Calculations on C4H4Cl2HgN2 (C2/c, monoclinic) with r2SCAN+D3(BJ) yield a calculated minimum vertical band gap of 2.659 eV.
With MS-B86bl, we obtain for BiCoCa2O6 (C2/m, monoclinic) (remark: doubtful: it includes the strain energy of another functional's geometry) a ΔEf of -1.65 eV atom⁻¹.
With rigid-ion Morse (force field), we obtain for GeSiO4 (Fdd2, orthorhombic) a volume per atom of 15.4 A^3/atom.
With r²SCAN, we obtain for SrTiN2O8 (C2/c) (-2.4% biaxial strain in the (100) plane) a unit-cell parameter a of 16.45 Å, a b-axis length of 4.710 Å, a c lattice constant of 7.585 Å, a ρ of 3.604 g cm⁻³, a nearest-neighbor distance averaged over all atoms of 1.498 Å and a minimum distance from Sr to its nearest neighbors of 2.512 Å.
Calculations on HfCrRuAl (F-43m) (+1.6% biaxial strain in the (111) plane) with PBEsol+DMFT yield a long-time d-shell moment in the paramagnet (maximum over sites) of 3.136 μB and an instantaneous d-shell moment (maximum over sites) of 3.422 μB.
With MGGAC, we obtain for YSCl (Pmmn, orthorhombic) (remark: doubtful) a CBM effective mass of 0.79 mₑ.
Calculations on Pd3Pt3Y2 (Pmmm, orthorhombic) (under biaxial strain of +1% in the (001) plane) with TPSS yield a density of states within about 0.2 eV of the Fermi energy of 0.716 states/eV per atom.
With r²SCAN, we obtain for CoTa5 (P4/mmm, tetragonal) a density of states within about 0.2 eV of the Fermi energy of 0.928 states/eV per atom, a Hill-averaged shear modulus GH of 51.32 GPa, an E_Hill of 142.5 GPa, an elastic modulus C11 of 269.5 GPa, an elastic modulus C12 of 209.6 GPa and an elastic modulus C13 of 169.5 GPa.
With r²SCAN, we obtain for CGe2Si5 (Pmm2, orthorhombic) a density of states within about 0.2 eV of the Fermi energy of 0.031 states/eV per atom.
With PBEsol, we obtain for ZnLiNaTe2 (P3m1, trigonal) (under biaxial strain of -1.5% in the (0001) plane) a volume per atom of 25.0 A^3/atom.
With PBE0, we obtain for HfNa2Cs2Se4 (C222, orthorhombic) (lattice fixed to that of Cs2Na2HfTe4) a calculated minimum vertical band gap of 4.008 eV.
Calculations on KO (Cmce) (-0.75% uniaxial strain along [100]) with HSE06 yield a calculated Eg of 4.02 eV.
With PBEsol+SOC, we obtain for MnCuO2 (P-1, triclinic) a highest spin magnetic moment among all atomic sites of 3.511 μB and a maximum on-site orbital magnetic moment (absolute value) of 0.016 μB. In the lab, it shows an ordered moment of 3.05 μB (triclinic, magnetically ordered, powder, for Mn, earlier neutron diffraction).
Calculations on InAlWO6 (P-31c) (+2.4% biaxial strain in the (11-20) plane) with r²SCAN yield a unit-cell parameter a of 5.061 Å, a c lattice constant of 9.414 Å, a ρ of 6.849 g cm⁻³, a nearest-neighbor distance averaged over all atoms of 1.936 Å, a minimum distance from O to its nearest neighbors of 1.888 Å and a longest O–neighbour distance in the first coordination sphere of 1.940 Å.
With r²SCAN, we obtain for RhIrBaO6 (P312, trigonal) (pressure: 4 GPa) a unit-cell parameter a of 5.261 Å, a c lattice constant of 5.367 Å, a ρ of 6.821 g cm⁻³, a nearest-neighbor distance averaged over all atoms of 2.014 Å, a minimum distance from O to its nearest neighbors of 1.935 Å and a longest O–neighbour distance in the first coordination sphere of 1.952 Å.
Calculations on InRu2Ti2 (P4/mbm, tetragonal) with r²SCAN yield a ΔEf of -0.39 eV atom⁻¹.
Calculations on Al4In2As5Sb (P3m1, trigonal) (under biaxial strain of -0.5% in the (0001) plane) with r2SCAN0 yield a calculated Eg of 2.12 eV.
With r2SCAN+rVV10, we obtain for Ti3ZrO8 (Pm, monoclinic) a CBM effective mass of 4.48 mₑ.
Calculations on CdPb6Se7 (I4/mmm, tetragonal) with LDA (remark: doubtful: it includes the strain energy of another functional's geometry) yield a ΔEf of -0.55 eV atom⁻¹.
With DD-PBE0, we obtain for orthorhombic I (Cmce, orthorhombic) a calculated Eg of 1.45 eV. As measured, it has a band gap of 1.25 eV (bulk crystalline iodine).
Calculations on Pt5S3Se6Te (P3m1) (+2.25% biaxial strain in the (0001) plane) with rev-vdW-DF2 yield a volume per atom of 20.3 A^3/atom.
Calculations on Ge4SSe3 (P4/mmm) with PET-OMAD-S (machine-learned potential) yield a Hill-averaged shear modulus GH of 31.59 GPa, an E_Hill of 81.36 GPa, an elastic modulus C11 of 105.9 GPa, an elastic modulus C12 of 71.28 GPa, an elastic modulus C13 of 13.64 GPa and an elastic modulus C33 of 166.7 GPa.
With SevenNet-0 (machine-learned potential), we obtain for GaPt2PdSc4 (R-3m, rhombohedral) (+1.5% strain applied along the [0001] axis) a total energy per atom referenced to zero strain of 0.569 meV/atom and a σ_uniaxial (tensile > 0) of 0.672 GPa.
Calculations on Zn5SnS3TeSe2 (Cm, monoclinic) with PBEsol yield a volume per atom of 22.4 A^3/atom.
With r²SCAN, we obtain for La4Sr4Sb3As (Amm2, orthorhombic) a ΔEf of -1.08 eV atom⁻¹.
Calculations on Cd3HgTe4 (Pm-3m) with WC yield a volume per atom of 27.0 A^3/atom.
Calculations on Ge7Si (P-4m2, tetragonal) (+2% strain applied along the [100] axis) with HSE03 yield a calculated minimum vertical band gap of 0.761 eV.
Calculations on RuO4 (C2/c, monoclinic) (pressure: 1 GPa) with rev-vdW-DF2 (remark: doubtful) yield a reciprocal of the direction-averaged inverse hole effective mass of 2.383 mₑ.
With SCAN, we obtain for CoCu2O3 (Pmmn, orthorhombic) (remark: doubtful) a magnetization M of 0.21 Bohr magnetons per atom.
With HLE17, we obtain for MoSe2 (P4_2/mnm, tetragonal) a density of states within about 0.2 eV of the Fermi energy of 0.820 states/eV per atom.
With PBEsol, we obtain for Cs2MnCl5Br (I4mm) (spins up-up-down) a nearest-neighbor distance averaged over all atoms of 2.579 Å.
Calculations on Al2InAg3Se6 (I-4, tetragonal) with PET-MAD-S 1.6 (machine-learned potential) yield a volume per atom of 25.7 A^3/atom.